Simulation summary

## CeScSi-type GdGeTi
r2SCAN results
magnetic moment: 3.01 μB per atom
expt.: saturation moment per atom 2.333 μB (polycrystal, 10 K, saturation magnetisation)

## Fe5Ni [No. 123]
r2SCAN results
magnetic moment: 2.42 μB per atom

## AlCoMnO4 [No. 91]
r2SCAN+U results
magnetic moment: 0.14 μB per atom

## Li6MnS4 [No. 137]
r2SCAN results
magnetic moment: 0.00 μB per atom

## HfP4V6 [No. 187]
r2SCAN results
magnetic moment: 0.21 μB per atom

## Mn6O12V [No. 148]
r2SCAN+U results
magnetic moment: 1.21 μB per atom

## Ba2YMnO6 [Fm-3m]
r2SCAN+U results
magnetic moment: 0.40 μB per atom

## CoO6SbZr [No. 102]
r2SCAN+U results
magnetic moment: 0.00 μB per atom

## Ni3Al [Pmmn]
r2SCAN results
magnetic moment: 0.00 μB per atom
expt.: Ni3Al (L12, Pm-3m): saturation moment per atom 0.0575 μB

## Mn2Pd5Pt [No. 55]
r2SCAN results
magnetic moment: 1.23 μB per atom

## CeGeNa2Te4 [No. 10]
r2SCAN+rVV10 results
magnetic moment: 0.00 μB per atom

## F5H2Hg [No. 1]
r2SCAN+rVV10 results
magnetic moment: 0.00 μB per atom